- rock-salt sodium hydride, (1 1 0) surface, 6.8 Å slab: HSE06 calculated band gap 3.84 eV
- zinc-blende ZnSe (F-43m), (1 1 0) surface, 10.0 Å slab: PBEsol calculated band gap 1.78 eV [lab value: bulk ZnSe (F-43m): band gap 2.58 eV (298 K)]
- Zn5Se4Te (I-4m2), (1 0 0) surface, 4.1 Å slab: HSEsol calculated band gap 2.92 eV
- Ga2AlAs3 (I-4m2), (1 0 0) surface, 4.1 Å slab: LDA calculated band gap 1.63 eV
- niobium disilicide (NbSi2), (0001) thin film, about 9 Å thick, with molybdenum in place of the outermost niobium: r²SCAN calculated band gap 0.00 eV
- zirconium triselenide (ZrSe3) (P2_1/m), 2D sheet, 1L: PBE+D3(BJ) calculated band gap 0.26 eV [lab value: bulk ZrSe3 (ZrSe3 type, P21/m): optical gap 1.2 eV (optical absorption)]
- Sc4AlN5 (I4/mmm), (1 1 0) surface, 6.6 Å slab: PBEsol calculated band gap 0.41 eV
- InGaN2 (Cm), (0 1 0) surface, 5.0 Å slab: PBE0@PBE calculated band gap 2.36 eV [lab value: In0.5Ga0.5N (alloy, wurtzite, P63mc): band gap 1.75 eV (film, 295 K, optical absorption)]
- anti-CdCl2-type cesium monoxide, (11-20) surface, 4.1 Å slab: SCAN calculated band gap 1.03 eV [lab value: bulk Cs2O (R-3m): band gap 2.0 eV (approximate)]
- Sc2BiO4Br (P4/mmm): HSEsol calculated band gap 3.42 eV
- TaWMoP3 (P3m1), (11-20) surface, 8.1 Å slab: r²SCAN calculated band gap 0.00 eV
- ScGaN2 (R-3m): r2SCAN0 calculated band gap 3.80 eV
- Ge2TeSe (Pmc2_1), 2D sheet, 1L: vdW-DF-cx calculated band gap 0.82 eV
- SnGeSSe (R3m), (11-20) surface, 8.0 Å slab: HSE06@PBE calculated band gap 1.38 eV
- TaNbCo6 (Amm2): r²SCAN calculated band gap 0.00 eV
- molybdenum digermanide (MoGe2) (Pnma): r²SCAN calculated band gap 0.00 eV [lab value: MoGe2 (phase not stated): band gap 0 eV (metallic, no gap)]
- BaSrTiSnO6 (Pmmm): r²SCAN calculated band gap 3.15 eV
- NaMgSb (Cmc2_1): HSE03 calculated band gap 1.24 eV
- HfTiO4 (P21/m), (010) surface, 7.3 Å film: PBE (remark: doubtful: the cells may differ in a second way, such as a distortion that only some of them made, so their differences needn't come from the stated change) calculated band gap 3.44 eV [lab value: HfTiO4 (orthorhombic, Pbcn): optical gap 3.42 eV (nanostructure, nanocrystalline sputtered film, allowed indirect transition, optical transmission)]
- MgPb (Pmma), (1 0 0) surface, 8.0 Å slab: PBE calculated band gap 0.00 eV
- In2PAs (R3m), (11-20) surface, 8.5 Å film: PBEsol calculated band gap 1.05 eV
- AuCu (Pmmn), (1 0 0) surface, 8.4 Å slab: PBEsol calculated band gap 0.00 eV
- GeSiO4 (Pc), (0 1 0) surface, 21.4 Å slab: HSE06@PBE calculated band gap 4.71 eV
- PbSb2O3S3 (Cm): HSE06@PBE calculated band gap 2.80 eV
- CdPO3 (R3): HSE06@PBE calculated band gap 2.29 eV
- Li2ScInO4 (I-4m2), (1 0 0) surface, 6.4 Å slab: PBEsol calculated band gap 2.60 eV
- Al5P4As (I-4), (1 0 0) surface, 8.8 Å slab: HSE06 calculated band gap 1.19 eV
- wurtzite gallium(III) arsenide (P6_3mc), (10-10) surface, 6.9 Å slab: HSE06@PBE calculated band gap 1.76 eV [lab value: bulk GaAs (sphalerite, F-43m): band gap 1.43 eV (at Γ)]
- Hf4P2Se3SCl2, sheet: PBE calculated band gap 0.26 eV
- NbRu2Ti (Fm-3m), (1 1 0) surface, 4.4 Å slab: PBEsol calculated band gap 0.00 eV
- HfCoSi, (110) thin film, ~8 Å thick, indexed on the ordered crystal's axes: r2SCAN+rVV10 calculated band gap 0.00 eV
- tellurium-I: rSCAN calculated band gap 0.34 eV [lab value: band gap 0.33 eV (hexagonal)]